DFT results

| Compound | Space group | System | experiment | Theory | Remark | Result |
|---|---|---|---|---|---|---|
| SbO2 | C2/c | on the lattice of BiO2 | unstrained SbO2 (Pna21): band gap = 3.26 eV (powder, UV-vis absorption at room temperature) | M06-HF | - | calculated band gap 9.1 eV |
| strontium zirconium tin oxide Sr2ZrSnO6 | Pmm2 | - | - | SevenNet-l3i5 (machine-learned potential) | - | lowest optical phonon at the zone centre (negative if imaginary) 25.48 cm⁻¹ |
| CaO6Br2 | C2/c | - | - | HSE06+BSE | - | binding energy of the lowest direct exciton 1.449 eV; energy of the lowest bright exciton 4.167 eV; refractive index at 589 nm with excitons 1.933 |
| Be2SSe | I-42d | biaxial ε∥ = -2%, (100) plane | - | hybrid DFT (HSE06) | - | volume 15 Å³ per atom |
| niobium vanadium carbide NbV2C2 | R-3m | - | - | DFT (r2SCAN) | - | energy of formation -0.6 eV per atom |
| CsPbI3 | Cmcm | +0.8% biaxial strain in the (001) plane | - | hybrid DFT (HSE06) | - | calculated band gap 3.1 eV |
| MgHg4Se2Te3 | I-4m2 | - | - | SevenNet-l3i5 (machine-learned potential) | - | elastic constant C44 16.61 GPa; Poisson's ratio (Hill average) 0.354; longitudinal speed of sound in a polycrystal 2.819 km/s; transverse speed of sound in a polycrystal 1.339 km/s; elastic Debye temperature 138.4 K |
| CuMnZrS4 | Imma | - | - | PET-OMat-S (machine-learned potential) | without LO-TO splitting | top optical phonon 366 cm⁻¹ |
| PdF2-type NiF2 | Pa-3 | spins up-up-down-down | - | DFT-PBEsol | - | mean distance to the nearest neighbour 2.011 Å |
| Ge6SnSi3C6 | Pm | biaxial ε∥ = -1%, (001) plane | - | DFT-PBEsol | doubtful: the gap is so narrow that the bands may be inverted | mean electron mass 0.21 electron masses |
| uranium cobalt silicide UCo5Si3 | P4/mmm | biaxial ε∥ = +0.75%, (001) plane | - | DFT-PBEsol | - | calculated band gap 0.0 eV |
| GdY2Ag3In3 | Amm2 | - | - | DFT (r2SCAN) | - | density of states within about 0.2 eV of the Fermi level 0.404 states/eV per atom; spin polarisation near the Fermi level -7.01 %; largest spin moment on one atom 6.871 μB |
| FeCo2Ga3 | P4/mmm | +3% biaxial strain in the (001) plane | - | WC | - | net moment 0.0 μB per atom |
| Ti3Nb3Pt2 | Pmm2 | - | - | r²SCAN+SOC | - | density of states within about 0.2 eV of the Fermi level 0.620 states/eV per atom |
| P3-NaVS2 | - | - | - | DFT (LDA) | not the ground state | net moment 0.5 μB per atom |
| In5Ga3As8 | Pm | - | - | hybrid DFT (HSE06) | doubtful: it includes the strain energy of another functional's geometry | energy relative to the Pmm2 order with 38% unlike pairs 4.261 meV/atom |
| Pb3Hg3SeTe5 | Cm | - | - | hybrid DFT (HSE06) | - | calculated band gap 1.0 eV |
| V-Sn compound V2Sn | Cmcm | - | - | DFT (r2SCAN) | doubtful: two programs disagree under PBEsol | reflectance at 589 nm 52.45 %; extinction coefficient at 589 nm 2.976 |
| Sr2InBi5 | I4/mmm | on the lattice of Ca2InBi5 | - | PET-OMat-S (machine-learned potential) | - | bulk modulus 49 GPa |
| PtPdSi4 | R-3m | - | - | PET-OMat-S (machine-learned potential) | - | energy of formation -0.3 eV per atom |
| HfRuGe | P-6m2 | - | - | hybrid DFT (HSE06) | - | volume 16 Å³ per atom |
| HfTiSnS6 | Cm | - | - | r²SCAN+rVV10 | - | calculated smallest direct gap 0.994 eV |
| W-Ir-Ni compound W3Ir2Ni | P4/mmm | - | - | PET-OMat-S (machine-learned potential) | - | elastic constant C44 186.7 GPa; Poisson's ratio (Hill average) 0.286; longitudinal speed of sound in a polycrystal 5.091 km/s; transverse speed of sound in a polycrystal 2.786 km/s; elastic Debye temperature 378.4 K |
| C8H6N2O2Se4 | P-1 | under biaxial strain of +1.6% in the (100) plane, other dimensions fixed | - | HSE06+D3(BJ) | - | calculated band gap 1.4 eV |